crystal  symmetry  system  theory  remark  result  measured
Al2LuLaO6  P-3m1, trigonal  -  PBE  -  a 3.574 Å; cell length c 11.46 Å; crystal density 6.074 g/cm^3; ⟨dNN⟩ 1.956 Å  -
ordered Ge0.625Si0.375  Cm, monoclinic  -2% [010] uniaxial strain  PBE  -  a 14.87 Å; lattice parameter b 3.898 Å; cell length c 6.922 Å; crystal density 4.184 g/cm^3; ⟨dNN⟩ 2.410 Å; smallest first-neighbour distance of silicon 2.377 Å  -
ordered InP0.5Sb0.5  P3m1, trigonal  at a pressure of 2 GPa  LDA  -  a 4.269 Å; cell length c 7.075 Å; crystal density 5.686 g/cm^3; ⟨dNN⟩ 2.568 Å; smallest first-neighbour distance of phosphorus 2.503 Å; maximum first-shell bond length around phosphorus 2.568 Å  -
Nb2TaK3O9  Cm, monoclinic  -  PBEsol  -  a 5.666 Å; lattice parameter b 5.657 Å; cell length c 11.96 Å; crystal density 5.442 g/cm^3; ⟨dNN⟩ 2.092 Å; conventional unit-cell parameter β 90.05 °  -
CrMnTe2  P4/mmm  -  PBE  -  a 4.065 Å; cell length c 5.753 Å; crystal density 6.325 g/cm^3; ⟨dNN⟩ 2.874 Å  -
Mo2W2S3Te5  Pm, monoclinic  (001)-plane biaxial strain: -3.6%  rev-vdW-DF2  -  a 5.650 Å; lattice parameter b 3.266 Å; cell length c 13.83 Å; crystal density 8.416 g/cm^3; ⟨dNN⟩ 2.582 Å; smallest first-neighbour distance of tellurium 2.690 Å  -
ferruccite (sodium tetrafluoroborate)  Cmcm, orthorhombic  -  PBEsol  -  a 6.838 Å; lattice parameter b 6.170 Å; cell length c 6.849 Å; crystal density 2.524 g/cm^3; ⟨dNN⟩ 1.556 Å; smallest first-neighbour distance of fluorine 1.404 Å  a = 6.842, b = 6.272, c = 6.795 Å (293 K, synchrotron powder XRD, on the paper's own axes), density 2.47 g/cm³ (orthorhombic, 293 K)
HgCdSe2  P3m1  at 1 GPa  PBE  -  a 4.373 Å; cell length c 7.143 Å; crystal density 6.610 g/cm^3; ⟨dNN⟩ 2.672 Å; smallest first-neighbour distance of cadmium 2.665 Å; maximum first-shell bond length around cadmium 2.671 Å  -
cadmium metaarsenate  P-31m, trigonal  (0001)-plane biaxial strain: -0.75%  PBEsol  -  a 4.843 Å; cell length c 4.922 Å; crystal density 5.949 g/cm^3; ⟨dNN⟩ 1.896 Å; smallest first-neighbour distance of oxygen 1.844 Å; maximum first-shell bond length around oxygen 1.844 Å  unstrained CdAs2O6 (P-31m): a = 4.827, c = 4.866 Å (293 K, diffraction)
Ga8CoGd2  P4/mmm, tetragonal  -  PBE+U  -  a 4.273 Å; cell length c 11.21 Å  a = 4.265, c = 11.099 Å (tetragonal Ho2CoGa8 type, powder XRD)
ScGe2InTe5  P3m1  -  rev-vdW-DF2  -  a 4.210 Å; cell length c 16.99 Å; crystal density 6.003 g/cm^3; ⟨dNN⟩ 2.914 Å  -
Ti2HfBa3O9  Pmm2, orthorhombic  (001)-plane biaxial strain: +0.8%  r²SCAN  -  a 4.093 Å; lattice parameter b 12.17 Å; cell length c 4.105 Å; crystal density 6.742 g/cm^3; ⟨dNN⟩ 2.131 Å; smallest first-neighbour distance of hafnium 2.044 Å  -
Al2In4As5Sb  Cm, monoclinic  (100)-plane biaxial strain: -2%  r²SCAN  -  a 14.24 Å; lattice parameter b 4.191 Å; cell length c 11.85 Å; crystal density 5.213 g/cm^3; ⟨dNN⟩ 2.517 Å; smallest first-neighbour distance of arsenic 2.431 Å  -
MoFeAl6  C2/m  -2.4% biaxial strain in the (100) plane  PBEsol  -  a 8.966 Å; lattice parameter b 3.543 Å; cell length c 7.605 Å; crystal density 4.762 g/cm^3; ⟨dNN⟩ 2.577 Å; smallest first-neighbour distance of molybdenum 2.677 Å  -
GdO  R3m  -  PBE  -  a 3.805 Å; cell length c 9.334 Å; crystal density 7.374 g/cm^3; ⟨dNN⟩ 2.328 Å  -
chalcopyrite zinc germanium arsenide  -  (001)-plane biaxial strain: +4.5%  r²SCAN  -  a 5.929 Å; cell length c 10.72 Å; crystal density 5.071 g/cm^3; ⟨dNN⟩ 2.480 Å; smallest first-neighbour distance of germanium 2.471 Å; maximum first-shell bond length around germanium 2.471 Å  unstrained ZnGeAs2 (I-42d): density 5.26 g/cm³ (298 K, pycnometry); unstrained ZnGeAs2 (chalcopyrite, I-42d): a = 5.672, c = 11.153 Å (298 K)
VMoS3Te  -  ultrathin sheet  PBEsol  -  a 3.231 Å; lattice parameter b 5.572 Å; ⟨dNN⟩ 2.404 Å; thickness excluding van der Waals radii 3.396 Å; smallest first-neighbour distance of tellurium 2.682 Å; maximum first-shell bond length around tellurium 2.698 Å  -
hexagonal GeSb4Te7  P-3m1  -  rVV10  -  a 4.378 Å; cell length c 23.94 Å; crystal density 6.071 g/cm^3; ⟨dNN⟩ 3.073 Å; smallest first-neighbour distance of antimony 3.057 Å; maximum first-shell bond length around antimony 3.248 Å  a = 4.21, c = 23.65 Å (hexagonal), density 6.503 g/cm³ (trigonal, calculated from lattice parameters)
ZrSiC2  P3m1  +2% biaxial strain in the (0001) plane  PBEsol  -  a 3.380 Å; cell length c 10.90 Å; crystal density 4.414 g/cm^3; ⟨dNN⟩ 1.985 Å; smallest first-neighbour distance of zirconium 2.114 Å; maximum first-shell bond length around zirconium 2.243 Å  -
Ga2SiTe  P3m1  +1% biaxial strain in the (0001) plane  PBE+D3(BJ)  -  a 4.191 Å; cell length c 6.904 Å; crystal density 4.666 g/cm^3; ⟨dNN⟩ 2.504 Å; smallest first-neighbour distance of tellurium 2.742 Å; maximum first-shell bond length around tellurium 2.860 Å  -
ordered Si1.5Sn0.5C  I-4m2, tetragonal  at a pressure of 5 GPa  PBE  -  a 3.018 Å; cell length c 19.55 Å; crystal density 4.235 g/cm^3; ⟨dNN⟩ 2.060 Å; smallest first-neighbour distance of silicon 1.865 Å; maximum first-shell bond length around silicon 1.873 Å  -
In3AlO6  R32  -  PBEsol  -  a 5.337 Å; cell length c 28.31 Å; crystal density 6.667 g/cm^3; ⟨dNN⟩ 2.013 Å  -
antiperovskite Mn3ZnC  Pm-3m  no spin  PBE  -  a 3.778 Å; crystal density 7.456 g/cm^3; ⟨dNN⟩ 2.046 Å  Mn3ZnC (perovskite, Pm-3m): a = 3.93 Å
W3NbO8  Cmmm, orthorhombic  +1.5% [001] uniaxial strain  PBEsol  doubtful: the cells may differ in a second way, such as a distortion that only some of them made, so their differences needn't come from the stated change  a 6.943 Å; lattice parameter b 6.977 Å; crystal density 9.469 g/cm^3; ⟨dNN⟩ 1.985 Å; smallest first-neighbour distance of oxygen 1.960 Å; maximum first-shell bond length around oxygen 2.092 Å  -
Mn3Co3Ga2N2  Pmmm  -  PBEsol  -  a 3.700 Å; lattice parameter b 3.705 Å; cell length c 7.395 Å; crystal density 8.338 g/cm^3; ⟨dNN⟩ 1.995 Å  -
TiHgNSb  P3m1, trigonal  at a pressure of 8 GPa  PBE  -  a 3.917 Å; cell length c 6.246 Å; crystal density 7.689 g/cm^3; ⟨dNN⟩ 2.132 Å; smallest first-neighbour distance of antimony 2.660 Å; maximum first-shell bond length around antimony 3.488 Å  -
Cr3AgCs2F12  R-3m, rhombohedral  -  PBE+U  -  a 7.514 Å; cell length c 19.05 Å  -
δ-Ga3Ni5  -  +1% [100] uniaxial strain  PBE  -  a 6.845 Å; lattice parameter b 7.522 Å; cell length c 3.735 Å; crystal density 8.681 g/cm^3; ⟨dNN⟩ 2.476 Å; smallest first-neighbour distance of gallium 2.422 Å  Ga3Ni5 (Cmmm): a = 6.72, b = 7.53, c = 3.77 Å (diffraction, on the paper's own axes)
wurtzite AlN  P63mc  -3% biaxial strain in the (11-20) plane  PBE  -  a 3.076 Å; cell length c 4.866 Å; crystal density 3.330 g/cm^3; ⟨dNN⟩ 1.873 Å; smallest first-neighbour distance of aluminum 1.873 Å; maximum first-shell bond length around aluminum 1.886 Å  unstrained AlN (2H, P63mc): density 3.26 g/cm³; unstrained AlN (hcp, P63mc): a = 3.11, c = 4.975 Å
ordered Sn0.125Si0.875C  Cm, monoclinic  -  r²SCAN  -  a 21.28 Å; lattice parameter b 3.136 Å; cell length c 5.441 Å; crystal density 3.892 g/cm^3; ⟨dNN⟩ 1.892 Å; conventional unit-cell parameter β 104.8 °  -
Al4Pd3Ag3La2  Amm2, orthorhombic  (100)-plane biaxial strain: -2.4%  PBE  -  a 9.100 Å; lattice parameter b 5.294 Å; cell length c 9.492 Å; crystal density 7.469 g/cm^3; ⟨dNN⟩ 2.728 Å; smallest first-neighbour distance of lanthanum 3.000 Å  -
In2Mn3Re3C2  P4mm, tetragonal  (110)-plane biaxial strain: -0.5%  PBEsol  not the ground state  a 4.038 Å; cell length c 7.955 Å; crystal density 12.51 g/cm^3; ⟨dNN⟩ 2.134 Å; smallest first-neighbour distance of manganese 1.870 Å; maximum first-shell bond length around manganese 2.020 Å  -